Simulation summary

Q: What does ωB97X give for Mn on the Al site (next to 1 C and 3 N) in Al₆C₃N₂ in R3̄m, no. 166 (1-in-24 replacement)?
A: The calculated largest Eg near the Fermi energy is 0.897 eV, the calculated energy of the lowest unoccupied state relative to the highest occupied state is 0.000 eV, the net magnetic moment of the simulation cell (spin only) is 4 μB and the highest spin magnetic moment among all atomic sites is 4.185 μB.

Task: estimate the DD-r2SCANH result for GeS2 in P42/nmc.
Answer: calculated largest Eg near the Fermi energy 2.748 eV and calculated energy of the lowest unoccupied state relative to the highest occupied state 2.748 eV
As measured, GeS2 (amorphous) has an optical gap of 3.15 eV.

Q: What does HSE06 give for Zn on the Hg site in HgCdS₂ in R3m, no. 160 (1-in-7 replacement)?
A: The calculated largest Eg near the Fermi energy is 1.399 eV and the calculated energy of the lowest unoccupied state relative to the highest occupied state is 1.399 eV.

Q: What does HSE06 give for WBaN₃ in C2/m, no. 12?
A: The calculated largest Eg near the Fermi energy is 2.058 eV and the calculated energy of the lowest unoccupied state relative to the highest occupied state is 2.058 eV.

Q: What does GW (G0W0 from r2SCAN) give for a neutral Ge antisite on the Pb site in PbLi₂GeS₃Se in Cm, no. 8 (supercell of 32 atoms)?
A: The calculated largest Eg near the Fermi energy is 2.776 eV and the calculated energy of the lowest unoccupied state relative to the highest occupied state is 2.776 eV.

Task: estimate the HSE06 result for Zn substituting for Al (site 2 of 3) in Ga2Al3PAs4 in R3m (1 in 21).
Answer: calculated largest Eg near the Fermi energy 1.929 eV and calculated energy of the lowest unoccupied state relative to the highest occupied state 0.000 eV

Q: What does PBEsol+SOC give for Cu on the Mg site in SnMg₆O₈ in Fm3̄m, no. 225 (1-in-24 replacement) (remark: doubtful)?
A: The calculated largest Eg near the Fermi energy is 2.265 eV.

Q: What does TASK give for Te on the Br site in Tl₂O₂ClBr in Pmm2, no. 25 (1-in-4 replacement)?
A: The calculated largest Eg near the Fermi energy is 1.044 eV and the calculated energy of the lowest unoccupied state relative to the highest occupied state is 1.044 eV.

Q: What does HSE06 give for Lu on the Zr site in ZrCu₂Cs₂Te₄ in C222, no. 21 (1-in-4 replacement)?
A: The calculated largest Eg near the Fermi energy is 1.978 eV and the calculated energy of the lowest unoccupied state relative to the highest occupied state is 0.000 eV.

Task: estimate the HSE06 result for trilead tetraoxide in Pbam, no. 55.
Answer: calculated largest Eg near the Fermi energy 1.873 eV and calculated energy of the lowest unoccupied state relative to the highest occupied state 1.873 eV
Measurements on Pb3O4 (red lead, P42/mbc) find a band gap of 2.25 eV.

Q: What does HSE06 give for yttrium indate in P6₃cm, no. 185?
A: The calculated largest Eg near the Fermi energy is 3.595 eV and the calculated energy of the lowest unoccupied state relative to the highest occupied state is 3.595 eV.
In experiments on YInO3 (P63cm), the band gap is 3.8 eV (powder, diffuse reflectance edge).

Q: What does HSE06 give for InGa5Sb6 in P2?
A: The calculated largest Eg near the Fermi energy is 0.581 eV and the calculated energy of the lowest unoccupied state relative to the highest occupied state is 0.581 eV.

Q: What does LDA give for a neutral Bi-site vacancy in BiCd₂YO₆ in R3, no. 146 (supercell of 40 atoms) (remark: doubtful)?
A: The calculated largest Eg near the Fermi energy is 0.583 eV.

Q: What does r2SCAN0 give for stannite ZnCu₂GeTe₄ (remark: doubtful)?
A: The calculated largest Eg near the Fermi energy is 1.327 eV.

Q: What does r2SCAN+rVV10+SOC give for Ga8P2As5Sb in Pm?
A: The calculated largest Eg near the Fermi energy is 0.382 eV and the calculated energy of the lowest unoccupied state relative to the highest occupied state is 0.382 eV.

Q: What does HSE06 give for B on the Al site (site 3 of 3) in Al₃Ga₂In₂N₇ in Cm, no. 8 (1-in-6 replacement)?
A: The calculated largest Eg near the Fermi energy is 2.652 eV and the calculated energy of the lowest unoccupied state relative to the highest occupied state is 2.652 eV.

Q: What does TASK give for Pb on the Bi site (site 1 of 2) in SiBi₄Te₇ in P3̄m1, no. 164 (1-in-16 replacement)?
A: The calculated largest Eg near the Fermi energy is 0.915 eV and the calculated energy of the lowest unoccupied state relative to the highest occupied state is 0.000 eV.

Q: What does HSE06 give for Ga substituting for Pb (next to 6 S) in Pb4S3Se in R-3m (1 in 16)?
A: The calculated largest Eg near the Fermi energy is 0.651 eV and the calculated energy of the lowest unoccupied state relative to the highest occupied state is 0.000 eV.

Q: What does HSE06 give for orthorhombic zinc germanium dinitride?
A: The calculated largest Eg near the Fermi energy is 3.259 eV and the calculated energy of the lowest unoccupied state relative to the highest occupied state is 3.259 eV.
As measured, ZnGeN2 (Pna21) has a band gap of 3.2 eV.

Q: What does r2SCAN give for P on the Te site in GaAgSeTe in I2₁2₁2₁, no. 24 (1-in-8 replacement)?
A: The calculated largest Eg near the Fermi energy is 0.815 eV and the calculated energy of the lowest unoccupied state relative to the highest occupied state is 0.000 eV.

Q: What does HSE06 give for Ge on the Ga site in chalcopyrite-ordered GaInAs₂ (10% Ge-doped)?
A: The calculated largest Eg near the Fermi energy is 0.601 eV and the calculated energy of the lowest unoccupied state relative to the highest occupied state is 0.000 eV.
In the lab, undoped Ga0.5In0.5As (alloy, F-43m) shows a band gap of 0.81 eV.

Q: What does BLYP+D3 give for Li substituting for K in RbKHgTe in F-43m (1 in 8)?
A: The calculated largest Eg near the Fermi energy is 1.553 eV and the calculated energy of the lowest unoccupied state relative to the highest occupied state is 1.553 eV.

Q: What does PBEsol give for B on the Li site in dilithium oxide in Fm3̄m, no. 225 (1-in-32 replacement)?
A: The calculated largest Eg near the Fermi energy is 3.341 eV and the calculated energy of the lowest unoccupied state relative to the highest occupied state is 3.341 eV.
Experiment gives undoped Li2O (Fm-3m) an optical gap of 6.6 eV (optical absorption).

Task: estimate the r2SCAN result for N on the Ga site (3-fold site) in iron trigallide in P4₂/mnm, no. 136 (1-in-24 replacement).
Answer: calculated largest Eg near the Fermi energy 0.205 eV and calculated energy of the lowest unoccupied state relative to the highest occupied state 0.205 eV